At the WC level, Pb₂SO (Pmma, no. 51) (remark: without LO-TO splitting) shows a highest Γ-point phonon frequency of 299 cm^-1.
According to PET-OMat-S (machine-learned potential), Ti4RuRh (P4/mmm) (remark: without LO-TO splitting) has a highest Γ-point phonon frequency of 334 cm^-1.
At the PET-MAD-S 1.6 (machine-learned potential) level, TaTi2Mo3 (I4/mmm) (remark: without LO-TO splitting) shows a highest Γ-point phonon frequency of 270 cm^-1.
At the PBEsol level, TlLiHgTe₂ (I4̄m2, no. 119) (remark: without LO-TO splitting) shows a highest Γ-point phonon frequency of 272 cm^-1.
According to r2SCAN+D3(BJ), SbCl₅ (antimony pentachloride) (P2₁/c, no. 14) (under 2 GPa pressure) (remark: without LO-TO splitting) has a highest Γ-point phonon frequency of 398 cm^-1.
At the EAM (force field) level, Ti₂Co₃Ag₂ (R3m, no. 160) (remark: without LO-TO splitting) shows a highest Γ-point phonon frequency of 302 cm^-1.
According to PET-MAD-S 1.6 (machine-learned potential), B1 yttrium monotelluride (remark: without LO-TO splitting) has a highest Γ-point phonon frequency of 169 cm^-1.
According to MACE-MPA-0 (machine-learned potential), Cd2SnO4 (C2/m) (remark: without LO-TO splitting) has a highest Γ-point phonon frequency of 610 cm^-1.
At the PBEsol level, Ru₄O₅ (Cmcm, no. 63) (remark: without LO-TO splitting) shows a highest Γ-point phonon frequency of 609 cm^-1.
According to r2SCAN+D3(BJ), C₇H₅IO₂ (P2₁, no. 4) (under 4.5 GPa pressure) (remark: without LO-TO splitting) has a highest Γ-point phonon frequency of 3253 cm^-1.
According to SOGGA, MnRhTe (F4̄3m, no. 216) (remark: without LO-TO splitting) has a highest Γ-point phonon frequency of 215 cm^-1.
At the PBEsol level, ferroelectric lithium niobate (R3c, no. 161) (remark: without LO-TO splitting) shows a highest Γ-point phonon frequency of 877 cm^-1. Experimentally, LiNbO3 (R-3) has a highest zone-centre phonon of 738 cm⁻¹ (powder, Raman scattering).
According to PBEsol, CdTiGa2 (P4/mmm) (remark: without LO-TO splitting) has a highest Γ-point phonon frequency of 243 cm^-1.
At the PET-OMAD-S (machine-learned potential) level, LaInMgTeSe₂ (Pm, no. 6) (remark: without LO-TO splitting) shows a highest Γ-point phonon frequency of 299 cm^-1.
At the PET-MAD-S 1.6 (machine-learned potential) level, Cs₅HF₄ (C2/m, no. 12) (remark: without LO-TO splitting) shows a highest Γ-point phonon frequency of 594 cm^-1.
At the MACE-MPA-0 (machine-learned potential) level, Ca₂RhO₄ (I4/mmm, no. 139) (remark: without LO-TO splitting) shows a highest Γ-point phonon frequency of 675 cm^-1.
At the r2SCAN level, rhombohedral barium titanate (R3m, no. 160) (remark: without LO-TO splitting) shows a highest Γ-point phonon frequency of 541 cm^-1. Measurements on BaTiO3 (R3m) find a highest zone-centre phonon of 522 cm⁻¹ (single crystal, Raman scattering).
According to PET-OMAD-S (machine-learned potential), In₄AlP₃As₂ (Imm2, no. 44) (remark: without LO-TO splitting) has a highest Γ-point phonon frequency of 401 cm^-1.
According to HSE06, La₈AsP₃Sb₄ (I4/mmm, no. 139) (remark: without LO-TO splitting) has a highest Γ-point phonon frequency of 211 cm^-1.
According to PET-OMat-S (machine-learned potential), Cr₂Fe (Fmmm, no. 69) (remark: without LO-TO splitting) has a highest Γ-point phonon frequency of 293 cm^-1.
According to PET-OMat-S (machine-learned potential), Ca₆Bi₂O (Fm3̄m, no. 225) (remark: without LO-TO splitting) has a highest Γ-point phonon frequency of 262 cm^-1.
According to r2SCAN+D3(BJ), C14H14N4O4 (P-1) (at 2 GPa) (remark: without LO-TO splitting) has a highest Γ-point phonon frequency of 3242 cm^-1.
According to SevenNet-l3i5 (machine-learned potential), Mg3SnSi2O8 (C2/m) (remark: without LO-TO splitting) has a highest Γ-point phonon frequency of 890 cm^-1.
According to r2SCAN+D3(BJ), C8H7BrO2Ru (P-1) (at 2 GPa) (remark: without LO-TO splitting) has a highest Γ-point phonon frequency of 3297 cm^-1.